Simulation summary

Si5C in Fmmm, No. 69 by optB88-vdW (remark: doubtful: it includes the strain energy of another functional's geometry) → ΔEf 0.47 eV per atom
MoMnSe4 in C2/m, No. 12, lattice fixed to that of CrMnSe4 by rev-vdW-DF2 → density of states N(E) averaged over approximately EF ± 0.2 eV 0.712 states/eV per atom, DOS spin polarization near EF -15.84 %, maximum spin magnetic moment on a single atom 2.807 μ_B
PbTi2SiO6 in Fm-3m, No. 225, pressurized to 8 GPa by rMS-RPBEl → computed Eg (direct) 1.742 eV
CuBiO2 in P21/m, No. 11, under biaxial strain of -2.25% in the (001) plane, other dimensions fixed by PBE0 (remark: doubtful: the step to a band edge, which was taken from another method's bands, may not hold here) → computed band gap Eg 2.37 eV
LiO2Br in Cmcm, No. 63 by rev-vdW-DF2 → shear modulus (VRH average) 18.18 GPa, E_VRH 45.74 GPa, νH 0.258
face-centered cubic nickel by CHGNet 0.3.0 (machine-learned potential) → average volume per atom 10.8 Å³ per atom [measured: volume = 10.94 Å³/atom (293 K, diffraction)]
Y2ScIrAl3Sn2 in Amm2, No. 38, lattice fixed to that of Y2ScIrGa3Sn2 by vdW-DF → density of states N(E) averaged over approximately EF ± 0.2 eV 0.284 states/eV per atom
Pd6NiAu in P4/mmm, No. 123, AFM stacking of FM (100) layers by GGA-PBEsol → average volume per atom 14.4 Å³ per atom
Mg6S5Te in R3, No. 146 by HSE06 → computed band gap Eg 3.68 eV
uranous-uranic oxide (U3O8) in P-31m, No. 162, shear strain of +5.4% between the [1-100] and [11-20] directions by GGA-PBEsol → total magnetic moment per atom 0.18 μB per atom
LiNbO3-type ZnGeO3 in R3c by GGA-PBEsol → ΔEf -1.62 eV per atom
Li2SiTeO6 in R3, No. 146 by mBEEF → ΔEf -2.14 eV per atom
Y4AlIn3O12 in P-1, No. 2 by GGA-PBEsol → electron effective mass 0.41 m₀
NaAcFeH6 in P3m1, No. 156 by mBEEF → average volume per atom 10.5 Å³ per atom
RhRu5 in Cmmm, No. 65 by r²SCAN → computed band gap Eg 0.00 eV
PdPt4 in C2/m, No. 12 by HSE06 → density of states N(E) averaged over approximately EF ± 0.2 eV 1.245 states/eV per atom